Computed values

Mg$_2$AsCl [P3m1], +2.4% biaxial strain in the (0001) plane by r2SCAN+D3(BJ) (remark: without LO-TO splitting) => highest-frequency Γ mode without LO–TO splitting 346 cm-1
Au3AsS3 [R3c] by GGA-PBEsol (remark: without LO-TO splitting) => highest-frequency Γ mode without LO–TO splitting 366 cm-1
3R-MoSSe [R3m], -3% biaxial strain in the (0001) plane, other dimensions held by optB88-vdW (remark: without LO-TO splitting) => highest-frequency Γ mode without LO–TO splitting 434 cm-1 [experimental value: MoSSe (P3m1): highest zone-centre phonon 442 cm⁻¹ (film, 1 layer, 10 K, Raman)]
Ti$_2$HgO$_2$ [P4mm] by MACE-MPA-0 (machine-learned potential) (remark: without LO-TO splitting) => highest-frequency Γ mode without LO–TO splitting 493 cm-1
ZrTaSi [Ima2] by MACE-MPA-0 (machine-learned potential) (remark: without LO-TO splitting) => highest-frequency Γ mode without LO–TO splitting 290 cm-1
YAlO3 [R-3c] by GGA-PBE (remark: without LO-TO splitting) => highest-frequency Γ mode without LO–TO splitting 737 cm-1
orthorhombic W$_2$C, +1.6% uniaxial strain along [001], other dimensions held by PET-OMat-S (machine-learned potential) (remark: without LO-TO splitting) => highest-frequency Γ mode without LO–TO splitting 692 cm-1
HP3-SiS$_2$, +1.5% biaxial strain in the (001) plane, other dimensions held by PET-OMat-S (machine-learned potential) (remark: without LO-TO splitting) => highest-frequency Γ mode without LO–TO splitting 522 cm-1 [experimental value: unstrained SiS2 (bulk chain structure of edge-sharing tetrahedra, Ibam): highest zone-centre phonon 630 cm⁻¹ (Raman)]
SnBiSbS$_4$ [I-4m2] by PET-OMAD-S+D3(BJ) (machine-learned potential) (remark: without LO-TO splitting) => highest-frequency Γ mode without LO–TO splitting 246 cm-1
TaNbP2 [Imm2], +1% uniaxial strain along [100], other dimensions held by MACE-MPA-0 (machine-learned potential) (remark: without LO-TO splitting) => highest-frequency Γ mode without LO–TO splitting 303 cm-1
rutile GeO2 [P42/mnm], -1.6% uniaxial strain along [100] by WC (remark: without LO-TO splitting) => highest-frequency Γ mode without LO–TO splitting 810 cm-1 [experimental value: unstrained GeO2 (rutile-type, P42/mnm): highest zone-centre phonon 873 cm⁻¹ (300 K, micro-Raman spectroscopy)]
La5ScO9 [P3m1] by SevenNet-l3i5 (machine-learned potential) (remark: without LO-TO splitting) => highest-frequency Γ mode without LO–TO splitting 615 cm-1
rock-salt InN [Fm-3m] by GFN1-xTB (tight binding) (remark: without LO-TO splitting) => highest-frequency Γ mode without LO–TO splitting 256 cm-1 [experimental value: InN (F-43m): highest zone-centre phonon 457 cm⁻¹ (film, Raman scattering)]
WMoCSi [P3m1] by GGA-PBE (remark: without LO-TO splitting) => highest-frequency Γ mode without LO–TO splitting 596 cm-1
RuCo2PdSi8 [P2/m] by MACE-MPA-0 (machine-learned potential) (remark: without LO-TO splitting) => highest-frequency Γ mode without LO–TO splitting 362 cm-1
ordered PbTe$_{0.75}$Se$_{0.25}$ [Pm-3m], on the lattice of Ba4Te3Se by MACE-MPA-0 (machine-learned potential) (remark: without LO-TO splitting) => highest-frequency Γ mode without LO–TO splitting 54 cm-1
PbCdCl$_4$ [P4/mmm] by PET-MAD-S 1.6 (machine-learned potential) (remark: without LO-TO splitting) => highest-frequency Γ mode without LO–TO splitting 235 cm-1
Cd2InP [Cmcm] by MACE-MPA-0 (machine-learned potential) (remark: without LO-TO splitting) => highest-frequency Γ mode without LO–TO splitting 235 cm-1
ordered Ge$_{0.25}$Si$_{0.75}$ [P-4m2], +1% biaxial strain in the (100) plane by GGA-PBEsol (remark: without LO-TO splitting) => highest-frequency Γ mode without LO–TO splitting 482 cm-1 [experimental value: Ge0.25Si0.75 (diamond-type random alloy, Fd-3m): highest zone-centre phonon 502 cm⁻¹ (film, 300 K, Raman scattering)]
NaHS [P2$_1$/m], +3.6% shear strain between [001] and [010] by PET-MAD-S 1.6+D3(BJ) (machine-learned potential) (remark: without LO-TO splitting) => highest-frequency Γ mode without LO–TO splitting 2619 cm-1
NbS$_2$, 2D form, on the lattice of VS2 by GGA-PBE (remark: without LO-TO splitting) => highest-frequency Γ mode without LO–TO splitting 418 cm-1
wurtzite SiGe [P63mc] by PET-MAD-S 1.6 (machine-learned potential) (remark: without LO-TO splitting) => highest-frequency Γ mode without LO–TO splitting 413 cm-1 [experimental value: Si0.5Ge0.5 (diamond-type random alloy, Fd-3m): highest zone-centre phonon 490 cm⁻¹ (film, 300 K, Raman scattering)]
SnGe$_2$SiO$_8$ [Cmmm], -0.5% uniaxial strain along [100] by GGA-PBEsol (remark: without LO-TO splitting) => highest-frequency Γ mode without LO–TO splitting 835 cm-1
ordered Ge$_{0.5}$Si$_{0.5}$O$_2$ [Cmmm], +2% biaxial strain in the (001) plane by PET-OMat-S (machine-learned potential) (remark: without LO-TO splitting) => highest-frequency Γ mode without LO–TO splitting 805 cm-1
wurtzite GaN [P63mc], at 10 GPa by GGA-PBE (remark: without LO-TO splitting) => highest-frequency Γ mode without LO–TO splitting 699 cm-1 [experimental value: GaN (P63mc) at ambient pressure: highest zone-centre phonon 692 cm⁻¹ (300 K, inelastic x-ray scattering)]
InGaAlSb$_3$ [Imm2], -1% biaxial strain in the (100) plane by PET-OMat-S (machine-learned potential) (remark: without LO-TO splitting) => highest-frequency Γ mode without LO–TO splitting 310 cm-1
PdAs2 [I4/mmm] by PBE+D3(BJ) (remark: without LO-TO splitting) => highest-frequency Γ mode without LO–TO splitting 169 cm-1
Ga$_5$InP$_6$ [P3m1] by GFN1-xTB (tight binding) (remark: without LO-TO splitting) => highest-frequency Γ mode without LO–TO splitting 367 cm-1
InGaN2 [R-3m] by GGA-PBEsol (remark: without LO-TO splitting) => highest-frequency Γ mode without LO–TO splitting 563 cm-1
K2AuF4 [C2/m] by SevenNet-l3i5 (machine-learned potential) (remark: without LO-TO splitting) => highest-frequency Γ mode without LO–TO splitting 417 cm-1
Sc4In3N7 [R-3m], R-3m order with 14% unlike pairs by PET-OMAD-S (machine-learned potential) (remark: without LO-TO splitting) => highest-frequency Γ mode without LO–TO splitting 636 cm-1
CaF$_2$ [Fm-3m] by PBE+D3(BJ) (remark: without LO-TO splitting) => highest-frequency Γ mode without LO–TO splitting 318 cm-1 [experimental value: highest zone-centre phonon 323 cm⁻¹ (fluorite, single crystal, 300 K, Raman spectroscopy)]